Formula & Space group & Case & Method & Mean atomic volume [Å³ per atom] & experimental value \\
\hline
C7H7BrN2S & P-1 & at 2 GPa & PET-OMAD-S+D3(BJ) (machine-learned potential) & 9.9 & C7H7BrN2S (P-1) at ambient pressure: volume = 11.90 Å³/atom (100 K, diffraction) \\
monoclinic Pt$_{3}$Cu$_{7}$ & Cm, No. 8 & - & EAM (force field) & 12.2 & - \\
tetragonal Zr$_{2}$Si & I4/mmm, No. 139 & - & r2SCAN+D3(BJ) & 19.2 & Zr2Si (I4/mcm): volume = 19.39 Å³/atom (diffraction) \\
monoclinic Cd$_{2}$Zr$_{3}$O$_{8}$ & C2/m, No. 12 & under biaxial strain of +0.5% in the (010) plane & PET-MAD-S 1.6 (machine-learned potential) & 14.2 & - \\
monoclinic LiBi$_{4}$Sb$_{3}$O$_{14}$ & C2/c, No. 15 & - & DFT (PBEsol) & 13.4 & - \\
trigonal Ti$_{6}$O & P$\bar{3}$1m, No. 162 & - & CHGNet 0.3.0 (machine-learned potential) & 15.5 & volume = 15.43 Å³/atom (diffraction) \\
SrMg5Ga2 & Immm & - & PET-OMAD-S (machine-learned potential) & 23.6 & - \\
monoclinic lithium aluminum diselenide & Cm, No. 8 & - & hybrid DFT (HSE06) & 23.1 & - \\
NbTaCo10 & P312 & at 1.5 GPa & DFT (PBEsol) & 11.2 & - \\
Co5Pd & P4/mmm & -1.5% biaxial strain in the (110) plane & SevenNet-l3i5 (machine-learned potential) & 11.7 & - \\
monoclinic AuCu$_{3}$Sn$_{4}$ & C2/m, No. 12 & under biaxial strain of -0.8% in the (100) plane & PET-MAD-S 1.6 (machine-learned potential) & 19.6 & - \\
gamma-Ni & - & - & PET-OMat-S (machine-learned potential) & 10.8 & volume = 10.94 Å³/atom (293 K, diffraction) \\
rhombohedral GaAl$_{2}$B$_{2}$As$_{5}$ & R3m, No. 160 & - & DFT (PBEsol) & 19.1 & - \\
hexagonal SrCd$_{3}$Ga$_{2}$ & P6/mmm, No. 191 & - & rMS-RPBEl & 24.0 & - \\
tetragonal Ta$_{2}$CrZn & P4/mmm, No. 123 & - & DFT (r2SCAN) & 15.3 & - \\
tetragonal MnFeIr$_{2}$Co$_{2}$In$_{2}$ & P$\bar{4}$m2, No. 115 & ordered P$\bar{4}$m2 structure with 33% unlike-atom pairs & SevenNet-0 (machine-learned potential) & 14.8 & - \\